Simulation summary

compound & space group & case & method & remark & result & expt. \\
\hline
ilmenite-type LiNbO3 & R-3 & - & HSE06@PBE & - & calculated bandgap 5.84 eV & LiNbO3 (R3c): optical gap 3.91 eV (UV absorption edge at an absorption coefficient of 20 cm-1) \\
Ag$_2$CuSb(100) slab & Pmn2$_1$ & 9.2 Å slab & PBE+D4 & doubtful: it includes the strain energy of another functional's geometry & γ$_{surf}$ 0.96 J m⁻² & - \\
GeSi2 & Cm & neutral Si-on-Ge antisite (site 3 of 3), 36-atom cell & HSE03 & - & calculated largest eigenvalue gap in the neighborhood of the Fermi level 0.984 eV; calculated ε(lowest unoccupied) − ε(highest occupied) 0.984 eV & - \\
HfSe$_6$Sn$_2$ & C2/m & isolated sheet, 1L & DFT-LDA & - & ionisation energy 6.03 eV & - \\
EuGe$_3$SiSr & Imm2 & - & r2SCAN meta-GGA & doubtful: it includes the strain energy of another functional's geometry & formation energy from the elements -0.54 eV/atom & - \\
GaInNSb(11$\bar{2}$0) slab & P3m1 & 3.9 Å slab & PBE+D4 & - & calculated minimum direct band gap 1.355 eV & - \\
B1 BaSe(110) slab & - & 6.9 Å slab & DFT (PBE) & - & ionisation energy 3.50 eV & BaSe (cubic, Fm-3m): ionisation energy 4.7 eV (298 K, photoelectric threshold) \\
TaNbC2 & P-6m2 & (11-20) surface, 7.4 Å film & DFT (PBE) & - & vacuum work function 4.11 eV & - \\
CuO(101) slab & P4$_2$/mmc & 5.0 Å slab & DFT (PBEsol) & - & vacuum work function 5.61 eV & CuO (tenorite, C2/c): work function 5.3 eV \\
IrO$_4$Ta & Pmn2$_1$ & - & DFT (PBE) & - & N(E) within ~0.4 eV of E$_F$ 0.352 states/eV per atom & - \\
zinc blende AlP(110) slab & - & 9.7 Å slab & HSE03 & - & EA 4.50 eV & - \\
AlGa$_2$In$_3$S$_2$Se$_4$ & Cm & - & PET-OMat-S+D3(BJ) (machine-learned potential) & - & bulk elastic modulus 28 GPa & - \\
AlInP6O18 & P1 & - & DFT (PBE) & - & density 3.023 g/cm^3; average nearest-neighbor distance ⟨d$_{NN}$⟩ 1.559 angstrom; lattice parameter a 6.540 angstrom; b-axis lattice constant 7.435 angstrom; unit-cell parameter c 8.397 angstrom; average distance d$_{avg}$ from In to the 6 nearest atoms 2.156 angstrom & - \\
LaAgHf2O6 & Pmn21 & neutral Ag vacancy, 40-atom cell, from the pure elements & DFT (PBE) & - & formation enthalpy 0.65 eV & - \\
AlB$_5$O & C2/m & - & MACE-MPA-0 (machine-learned potential) & - & formation energy from the elements -0.55 eV/atom & - \\
C$_2$GeSi$_3$(100) slab & C2 & 9.9 Å slab & DFT (PBEsol) & - & γ$_{surf}$ 1.45 J m⁻² & - \\